First-principles data

* Re2SSe3, sheet, on the lattice of W2SSe3: PW91 average DOS within approximately ±0.2 eV of the Fermi level 0.343 states/eV per atom
* LaCu4Ni [Cmmm], -2% biaxial strain in the (001) plane: DFT (PBEsol) average DOS within approximately ±0.2 eV of the Fermi level 0.538 states/eV per atom, total energy per atom referenced to zero strain 8.166 meV/atom, average in-plane stress (σ$_{xx}$ + σ$_{yy}$)/2 (tensile > 0) -4.452 GPa
* LuFe$_{2}$ [Fd-3m]: RPBE average DOS within approximately ±0.2 eV of the Fermi level 0.868 states/eV per atom, spin polarization near the Fermi level 17.21 %, maximum atom-resolved spin moment 1.724 μ_B; vs experiment: ordered moment 1.67 μB (for Fe, polarized neutron scattering)
* FeNiB$_{2}$ [Amm2], [010] axis strained uniaxially by -1.2%: DFT-LDA average DOS within approximately ±0.2 eV of the Fermi level 0.488 states/eV per atom, average band velocity magnitude at E$_{F}$ 2.330 10⁵ m/s, spin polarization near the Fermi level -0.70 %, maximum atom-resolved spin moment 0.427 μ_B, total energy per atom referenced to zero strain 0.787 meV/atom, stress along the uniaxial loading direction (positive for tension) -2.966 GPa
* rock-salt WC: DFT (PBEsol) average DOS within approximately ±0.2 eV of the Fermi level 0.521 states/eV per atom
* MgAg$_{3}$ [Cmmm]: LAK average DOS within approximately ±0.2 eV of the Fermi level 0.263 states/eV per atom, average band velocity magnitude at E$_{F}$ 11.75 10⁵ m/s
* PdIn [P-3m1]: DFT (PBE) average DOS within approximately ±0.2 eV of the Fermi level 0.451 states/eV per atom
* MoReTe$_{4}$ [Cm]: r2SCAN+rVV10 average DOS within approximately ±0.2 eV of the Fermi level 0.380 states/eV per atom
* HfTiN [Cmmm], (010) in-plane biaxial strain of -1%: DFT (PBE) average DOS within approximately ±0.2 eV of the Fermi level 0.463 states/eV per atom, total energy per atom referenced to zero strain 3.835 meV/atom, average in-plane stress (σ$_{xx}$ + σ$_{yy}$)/2 (tensile > 0) -4.308 GPa
* VWSe$_{4}$ [P-6m2]: PBE+D3(BJ) average DOS within approximately ±0.2 eV of the Fermi level 0.247 states/eV per atom, spin polarization near the Fermi level -30.29 %, maximum atom-resolved spin moment 0.812 μ_B
* NbAs [P6$_{3}$/mmc]: DFT (r2SCAN) average DOS within approximately ±0.2 eV of the Fermi level 0.571 states/eV per atom
* Al$_{2}$Nb [P6/mmm]: DFT (PBE) average DOS within approximately ±0.2 eV of the Fermi level 0.597 states/eV per atom, average band velocity magnitude at E$_{F}$ 4.345 10⁵ m/s
* ordered Sn$_{0.5}$Ge$_{0.5}$ [P6$_{3}$mc], [0001] axis strained uniaxially by -2.4%: DFT-LDA average DOS within approximately ±0.2 eV of the Fermi level 0.030 states/eV per atom, total energy per atom referenced to zero strain 6.090 meV/atom, stress along the uniaxial loading direction (positive for tension) -3.012 GPa
* CuO [P4$_{2}$/mmc]: DFT-LDA average DOS within approximately ±0.2 eV of the Fermi level 0.564 states/eV per atom, average band velocity magnitude at E$_{F}$ 2.936 10⁵ m/s
* CoNiAl$_{2}$ [P4/mmm]: DFT (PBEsol) average DOS within approximately ±0.2 eV of the Fermi level 0.567 states/eV per atom, average band velocity magnitude at E$_{F}$ 3.842 10⁵ m/s
* hexagonal GeSb$_{2}$Te$_{4}$ [R-3m]: optB88-vdW average DOS within approximately ±0.2 eV of the Fermi level 0.297 states/eV per atom